Simulation summary

In the lab, BiFeO3 (perovskite) shows a saturation moment per atom of 0.01 μB (in a saturating field, 5 K, weak ferromagnetism of canted antiferromagnet, epitaxial film, SQUID magnetometry). With SCAN, we obtain for α-BiFeO₃ (under an applied pressure of 2 GPa) a magnetic moment per atom of 0.00 μ_B/atom.
With DFT (r2SCAN), we obtain for scandium manganese oxide (Sc₂MnO₄) (P4/ncc, tetragonal) a magnetic moment per atom of 0.54 μ_B/atom.
Calculations on a sheet of MnPS₃ with PBE+U (remark: not the ground state) yield a magnetic moment per atom of 1.00 μ_B/atom.
With DFT (r2SCAN), we obtain for barium manganese cobalt oxide (BaMn₃Co₄O₁₂) (Im3̄, cubic) a magnetic moment per atom of 0.95 μ_B/atom.
With vdW-DF-cx, we obtain for hafnium molybdenum oxide (HfMoO₄) (P4/mmm, tetragonal) (remark: not the ground state) a magnetic moment per atom of 0.33 μ_B/atom.
With PBE+U, we obtain for Eu₁₄Ga₃As₉P₃ (R3, rhombohedral) a magnetic moment per atom of 3.35 μ_B/atom.
With DFT (PBEsol), we obtain for Li2CoMn3O8 (R3m) (-0.5% biaxial strain in the (0001) plane) a magnetic moment per atom of 0.43 μ_B/atom.
With DFT (r2SCAN), we obtain for CuAgCr₂Ti₂S₈ (Imm2, orthorhombic) (uniaxially strained by +3% along [100]) a magnetic moment per atom of 0.43 μ_B/atom.
Experiment gives unstrained Fe1.5Co1.5Si (alloy, Fm-3m) a saturation moment per atom of 1.405 μB (1.8 K, SQUID magnetometry). With DFT (LDA), we obtain for Fe3Co3Si2 (R3m) (-3% biaxial strain in the (0001) plane) a magnetic moment per atom of 1.30 μ_B/atom.
With DFT (LDA), we obtain for strontium titanium cobalt oxide (Sr₂TiCoO₆) (P4/mmm, tetragonal) (uniaxially strained by +1.5% along [001]) (remark: doubtful: the k-mesh, or the interpolation on it, may be too coarse) a magnetic moment per atom of 0.17 μ_B/atom.
When FePd (disordered fcc, Fm-3m) is measured, the saturation moment per atom is 1.5 μB (298 K, atomically disordered). Calculations on intermetallic FePd (Pm3̄m, cubic) with SCAN (remark: not the ground state) yield a magnetic moment per atom of 1.78 μ_B/atom.
With PBE+U, we obtain for barium titanium manganese oxide (Ba₃TiMn₂O₉) (Cmm2, orthorhombic) a magnetic moment per atom of 0.41 μ_B/atom.
With DFT (PBEsol), we obtain for lithium cobalt oxide (Li₈CoO₆) (P6₃cm, hexagonal) (uniaxially strained by +2% along [0001]) a magnetic moment per atom of 0.33 μ_B/atom.
Calculations on intermetallic Sr₃Fe₄Al₄ (I4̄3m, cubic) with DFT (PBE) yield a magnetic moment per atom of 0.58 μ_B/atom.
Calculations on lanthanum gadolinium oxide (LaGd₃O₆) (Pm, monoclinic) with DFT (PBE) yield a magnetic moment per atom of 2.10 μ_B/atom.
Calculations on iron gallium germanide (Fe₉Ga₂Ge) (I4/mmm, tetragonal) with DFT (PBE) yield a magnetic moment per atom of 1.52 μ_B/atom.
With DFT (PBE), we obtain for intermetallic Fe₂Ni (I4/mmm, tetragonal) (under an applied pressure of 4.5 GPa) a magnetic moment per atom of 1.84 μ_B/atom.
Calculations on hafnium cobalt nickel germanide (HfCo₅NiGe₆) (Cmm2, orthorhombic) with DFT (r2SCAN) (remark: doubtful: the run may have ended in a false, metastable or unconverged electronic or spin state) yield a magnetic moment per atom of 0.32 μ_B/atom.
Calculations on YFe2B2 (I4/mmm) (-3% biaxial strain in the (100) plane) with DFT (LDA) yield a magnetic moment per atom of 0.26 μ_B/atom.
With DFT (PBE), we obtain for Ca2LaFeO6 (R-3) (-3.6% biaxial strain in the (0001) plane) a magnetic moment per atom of 0.30 μ_B/atom.
With DFT (PBEsol), we obtain for HgMn₂SeTe₂ (P3m1, trigonal) (remark: not the ground state) a magnetic moment per atom of 1.66 μ_B/atom.
With revPBE, we obtain for Ba₂Mn₃As₂O₂ (I4̄m2, tetragonal) (uniaxially strained by -3% along [110]) a magnetic moment per atom of 0.44 μ_B/atom.
Calculations on chromium bromide (CrBr₂) (C2/m, monoclinic) (under an applied pressure of 3 GPa) with r²SCAN+rVV10 (remark: not the ground state) yield a magnetic moment per atom of 1.33 μ_B/atom.
With DFT (PBE), we obtain for intermetallic Fe₅Ni (P6̄m2, hexagonal) (remark: doubtful) a magnetic moment per atom of 0.38 μ_B/atom.
Calculations on intermetallic CoAg₂Cu (Ama2, orthorhombic) with DFT (PBE) yield a magnetic moment per atom of 0.37 μ_B/atom.
Calculations on antiperovskite Co₃ZnN with revPBE yield a magnetic moment per atom of 0.62 μ_B/atom.
Calculations on intermetallic ZrMn₆Sn₆ (P6/mmm, hexagonal) with DFT (PBE) yield a magnetic moment per atom of 1.00 μ_B/atom.
Calculations on VSSe (P3m1, trigonal) with PBE+D3(BJ) (remark: doubtful) yield a magnetic moment per atom of 0.15 μ_B/atom.
With DFT (PBEsol), we obtain for intermetallic MnCoPtPd (Pmmm, orthorhombic) (remark: doubtful) a magnetic moment per atom of 1.39 μ_B/atom.
Calculations on PbSbVO₅ (P1̄, triclinic) with PBE+U yield a magnetic moment per atom of 0.00 μ_B/atom.
With DFT (PBEsol), we obtain for tetragonal Ruddlesden–Popper La₄Ni₃O₁₀ (uniaxially strained by +1% along [001]) (remark: doubtful) a magnetic moment per atom of 0.01 μ_B/atom.
With DFT (r2SCAN), we obtain for Li₂FeBO₄ (Pc, monoclinic) a magnetic moment per atom of 0.00 μ_B/atom.